ordered ZrTiGe0.5Si0.5 (P4mm), -1% biaxial strain in the (001) plane by HSE (remark: without LO-TO splitting) → top optical phonon 362 cm-1
NiRhHgMg3 (C2) by HISS → volume 17.9 Å³/atom
GaRuTi (P-62m) by MS0 → density of states within about 0.2 eV of the Fermi level 0.289 states/eV per atom
NbTi3 (Amm2) by HSE (remark: doubtful: it includes the strain energy of another functional's geometry) → energy of formation 0.09 eV/atom
NbTiS (P4/nmm) by r2SCAN+D3(BJ) → lattice constant a 3.311 Å, lattice constant c 8.954 Å, density 5.847 g/cm³, mean distance to the nearest neighbour 2.509 Å, mean distance from S to its 5 nearest neighbours 2.495 Å
CsY2TlSe4 (P-6m2), -0.5% uniaxial strain along [0001] by MS-B86bl → energy relative to the unstrained cell 0.159 meV/atom, uniaxial stress, positive in tension -0.285 GPa
ZnMn3C (Pm-3m) by GGA-PBEsol → density of states within about 0.2 eV of the Fermi level 1.015 states/eV per atom, spin polarisation near the Fermi level -31.01 %, largest spin moment on one atom 1.718 μB; vs experiment: ordered moment = 1.3 μB (powder, for Mn, 295 K, neutron diffraction)
Na3LiSr2O4 (Cm), +1% biaxial strain in the (100) plane by GGA-PBEsol → volume 14.6 Å³/atom
MoLuN3 (Cmcm) by mBEEF (remark: doubtful: it includes the strain energy of another functional's geometry) → energy of formation -1.01 eV/atom
SnSi2P3 (P1) by r²SCAN (remark: doubtful: it includes the strain energy of another functional's geometry) → energy of mixing from SnP and SiP in the R3m structure 23.16 meV/atom
CuCs2Fr2Br3 (Cmmm) by PET-MAD-S 1.6+D3(BJ) (machine-learned potential) → shear modulus (Hill average) 5.63 GPa, Young's modulus (Hill average) 14.45 GPa, highest zone-centre vibration of the computed cell 83.64 cm⁻¹, energy of mixing from Fr4CuBr3 and Cs4CuBr3 in the Cmmm structure -13.34 meV/atom, Poisson's ratio (Hill average) 0.282, longitudinal speed of sound in a polycrystal 2.042 km/s
CuAuLaCa (P3m1) by GGA-PBEsol → volume 25.7 Å³/atom
Au2Pd3Zr (Cmmm), -2% biaxial strain in the (001) plane by r²SCAN → lowest optical phonon at the zone centre (negative if imaginary) 80.21 cm⁻¹
3R-MoTe2, -1.5% biaxial strain in the (0001) plane by HSE → computed band gap 1.33 eV; vs experiment: unstrained MoTe2 (2H): band gap = 1.0 eV (indirect)
alpha-V2Zn2O7, +0.75% shear strain between [010] and [100] by PET-MAD-S 1.6 (machine-learned potential) → energy relative to the unstrained cell 0.063 meV/atom, shear stress 0.194 GPa
Zr4N (Cmmm) by MS-PBEl → density of states within about 0.2 eV of the Fermi level 0.639 states/eV per atom
WYN3 (R3c), at 2.5 GPa by TM → volume 12.0 Å³/atom
ordered CuIn0.5Ga0.5TeSe (Fmm2) by SevenNet-l3i5 (machine-learned potential) → volume 26.6 Å³/atom
ordered In0.5Ga0.5AlO3 (R-3), +1% uniaxial strain along [0001], other dimensions held by r²SCAN → mean distance to the nearest neighbour 1.905 Å, shortest distance from Al to its first shell of neighbours 1.861 Å, longest distance from Al to its first shell of neighbours 2.034 Å
In2TlK3I6 (Cm) by GGA-PBEsol → volume 42.0 Å³/atom
CrS2 (Pa-3) by r2SCAN+rVV10 → volume 15.8 Å³/atom
AlZn2PdLa (Imm2) by MACE-MPA-0 (machine-learned potential) → volume 20.0 Å³/atom
GaAsS4 (I-4), at 3 GPa by r²SCAN → lattice constant a 5.294 Å, lattice constant c 9.286 Å, density 3.482 g/cm³, mean distance to the nearest neighbour 2.188 Å, shortest distance from As to its first shell of neighbours 2.172 Å, longest distance from As to its first shell of neighbours 2.172 Å
IrAs2 (P21/c), on the lattice of CoAs2 by HSE → computed band gap 1.56 eV; vs experiment: unstrained IrAs2 (P21/c): optical gap = 1.0 eV (300 K, direct, approximate)